DFT results

ordered Ba0.75Ca0.25MnO3 (P-3m1)
functional: PET-OMat-S (machine-learned potential)
remark: not the ground state
bulk modulus B0: 111 GPa

Si (Ia-3)
functional: SCC-DFTB (tight binding)
bulk modulus B0: 101 GPa
experimental value: bulk modulus 117 GPa (Si-III (bc8), pressure derivative fixed at 5, compression)

GaScO3 (R32)
functional: SevenNet-l3i5 (machine-learned potential)
bulk modulus B0: 181 GPa

PtFeCo3Ni3 (P4mm)
functional: MACE-MPA-0 (machine-learned potential)
bulk modulus B0: 201 GPa

ordered Sc0.6Al0.2Ga0.2N (Cm)
functional: PET-OMat-S (machine-learned potential)
bulk modulus B0: 190 GPa

Ag2CuAl (P4/mmm)
functional: MACE-MPA-0 (machine-learned potential)
bulk modulus B0: 101 GPa

InYSiGeO7 (P1)
functional: MACE-MPA-0 (machine-learned potential)
bulk modulus B0: 126 GPa

In3TlN4 (P3m1)
functional: SevenNet-0 (machine-learned potential)
bulk modulus B0: 106 GPa

NbAlN (P31m)
functional: MACE-MPA-0 (machine-learned potential)
bulk modulus B0: 228 GPa

wurtzite InAs (P6_3mc)
functional: DFT-PBEsol
bulk modulus B0: 56 GPa
experimental value: InAs (F-43m): bulk modulus 58 GPa

ZnSnO3 (R32)
functional: MACE-MPA-0 (machine-learned potential)
bulk modulus B0: 157 GPa

PbTiBa2O6 (Fm-3m)
functional: WC
bulk modulus B0: 150 GPa

TiWV2 (Fm-3m)
functional: PET-OMat-S (machine-learned potential)
bulk modulus B0: 173 GPa

Cu5YBa2S6 (C2/m)
functional: MACE-MPA-0 (machine-learned potential)
bulk modulus B0: 51 GPa

2H-SiC (P6_3mc)
functional: DFT (LDA)
bulk modulus B0: 231 GPa
experimental value: SiC (phase not stated): bulk modulus 226 GPa (ceramic, ultrasonic pulse-echo)

Al2GaIn3N6 (P3m1)
functional: PET-OMat-S (machine-learned potential)
bulk modulus B0: 144 GPa

cubic GeTe (Fm-3m)
functional: rVV10
bulk modulus B0: 47 GPa
experimental value: GeTe (R3m): bulk modulus 49.9 GPa

rock-salt CuO
functional: DFT-PBEsol
bulk modulus B0: 209 GPa

SnCuPd2 (P3m1)
functional: PET-OMat-S (machine-learned potential)
bulk modulus B0: 104 GPa

WZ InP
functional: SevenNet-0 (machine-learned potential)
bulk modulus B0: 57 GPa
experimental value: InP (F-43m): bulk modulus 73 GPa

Fe4CoPdNi2 (Amm2)
functional: EAM (force field)
bulk modulus B0: 140 GPa

InAgK2Cl6 (Fm-3m)
functional: DFT (r2SCAN)
bulk modulus B0: 32 GPa

InGa2Sb3 (P3m1)
functional: PET-OMat-S+D3(BJ) (machine-learned potential)
bulk modulus B0: 46 GPa

GeSi11 (P3m1), at the lattice parameters of SnSi11
functional: DFT-PBEsol
bulk modulus B0: 77 GPa